First-principles data

LaHIBr [R3m] by r²SCAN+rVV10 → mean atomic volume 28 A^3/atom
Gd₁.₂₅In₀.₇₅O₃ [Ia3̄], random substitutional alloy by r²SCAN → mean atomic volume 15 A^3/atom
Hf3ZrN4 [P63/mmc] by r²SCAN → mean atomic volume 12 A^3/atom
Hf₅Te₄ [I4/m] by r²SCAN → mean atomic volume 24 A^3/atom
BiSbMgO₆ [P4₂/mnm], random substitutional alloy by r²SCAN → mean atomic volume 12 A^3/atom
YCl3 [P-31c] by r²SCAN+rVV10 → mean atomic volume 30 A^3/atom [lab value: YCl3 (C2/m): volume = 31.05 Å³/atom (diffraction)]
Ti0.476Mg1.524Rh [I4/mmm], random alloy by r²SCAN → mean atomic volume 17 A^3/atom
V₈C₇ [P4₃32] by r²SCAN → mean atomic volume 10 A^3/atom
CdSnP₀.₇₅As₁.₂₅ [I4̄2d], random substitutional alloy by r²SCAN+rVV10 → mean atomic volume 27 A^3/atom
Au₀.₇₅Nb₀.₂₅ [Im3̄m], random substitutional alloy by r²SCAN (remark: The cell didn't keep the structure that is given, since it was strained by 20%, so its values are those of a distorted form) → mean atomic volume 18 A^3/atom
Te₃SeO₈ [P1̄] by r²SCAN+rVV10 → mean atomic volume 15 A^3/atom [lab value: volume = 14.64 Å³/atom (diffraction)]
AgZnGaTe3 [Cm] by r²SCAN+rVV10 → mean atomic volume 29 A^3/atom
Ge₀.₅Si₁.₅ON₂ [Cmc2₁], random substitutional alloy by r²SCAN → mean atomic volume 12 A^3/atom
Mg₀.₈₈₉Pb₀.₁₁₁Se [Fm3̄m], random substitutional alloy by r²SCAN+rVV10 → mean atomic volume 21 A^3/atom
NpGeBr₆ [C2/m] by r²SCAN+rVV10 → mean atomic volume 33 A^3/atom
Ge₂Te₃ [R3̄m] by r²SCAN+rVV10 → mean atomic volume 28 A^3/atom
Ga₀.₇₃₃Bi₁.₂₆₇Te₃ [R3̄m], random substitutional alloy by r²SCAN+rVV10 (remark: The cell didn't keep the structure that is given, since its atoms moved up to 1.1 Å from their sites, so its values are those of a distorted form) → mean atomic volume 34 A^3/atom
As₀.₅Al₁.₅O₃ [R3̄c], random substitutional alloy by r²SCAN (remark: The cell didn't keep the structure that is given, since its atoms moved up to 2.2 Å from their sites, so its values are those of a distorted form) → mean atomic volume 11 A^3/atom
MgSbS₂Br [C2/m] by r²SCAN+rVV10 → mean atomic volume 23 A^3/atom
Sr₆PN [C2/m] by r²SCAN+rVV10 → mean atomic volume 39 A^3/atom
CuBSSe [I-42d], random alloy by r²SCAN → mean atomic volume 15 A^3/atom
Ba₂IrIn [Cm] by r²SCAN+rVV10 → mean atomic volume 39 A^3/atom
HfNb2C3 [P-3m1] by r²SCAN → mean atomic volume 12 A^3/atom
Zr₅Ag₀.₂₁₄Al₀.₇₈₆Sb₃ [P6₃/mcm], random substitutional alloy by r²SCAN → mean atomic volume 21 A^3/atom